Calculated properties

Pd6CuAu (P2/m) / r²SCAN / DOS near EF (about ±0.2 eV): 1.416 states/eV per atom
C₂CuN₂Se₂ (C2/m, #12), at p = 0.5 GPa / LDA / V/N: 16.2 Å^3/atom
InCoMn₂N (P4/mmm, #123) / GGA-PBEsol / computed VBM–CBM gap: 0.00 eV
Al₄Ba (I4/mmm, #139), biaxially strained by +1.5% in the (001) plane / r²SCAN / V/N: 24.1 Å^3/atom
In₂PtIrMg₄ (P6̄m2, #187) / LDA / DOS near EF (about ±0.2 eV): 0.503 states/eV per atom
cubic barium stannate, at p = 2 GPa / PET-OMAD-S (machine-learned potential) / VRH shear modulus G: 98.67 GPa / polycrystalline Young's modulus (Hill): 245.0 GPa / elastic tensor component C11: 295.5 GPa / elastic tensor component C12: 89.35 GPa / elastic tensor component C44: 95.83 GPa / Poisson's ratio from the Hill-averaged bulk and shear moduli: 0.242; vs experiment: BaSnO3 (Pm-3m) at ambient pressure: shear modulus = 99.9 GPa (polycrystal, 95% dense, ultrasonic pulse-echo), Poisson's ratio = 0.221 (polycrystal, 95% dense, ultrasonic pulse-echo); BaSnO3 (cubic, Pm-3m) at ambient pressure: Young's modulus = 244 GPa (ceramic)
Ga₂Ti₃Zr₃ (P6̄m2, #187), in the unit cell of Zr₃Ti₃Sn₂ / HSE06 / computed VBM–CBM gap: 0.00 eV
PtNp (Cmcm, #63), +3% biaxial strain in (001), no Poisson relaxation / GGA-PBEsol / net spin moment: 2.00 Bohr magnetons per atom
GaY (Cmcm, #63) / optB88-vdW / DOS near EF (about ±0.2 eV): 0.855 states/eV per atom / mean Fermi velocity ⟨vF⟩: 2.963 10⁵ m/s
Mn5B2 (C2/c) / PET-OMat-S (machine-learned potential) / incompressibility: 198 GPa
Ag₃Ru₄Ir (P3m1, #156) / PBEsol+DMFT / largest lasting magnetic moment of any d shell in the paramagnetic regime: 0.114 Bohr magnetons / maximum short-time (τ = 0) d-shell moment: 1.587 Bohr magnetons / quasiparticle mass renormalization: 1.130
TiZr₃O₈ (P4̄3m, #215) / HSE12 (remark: doubtful) / hole eff. mass (directional harmonic avg.): 2.298 m₀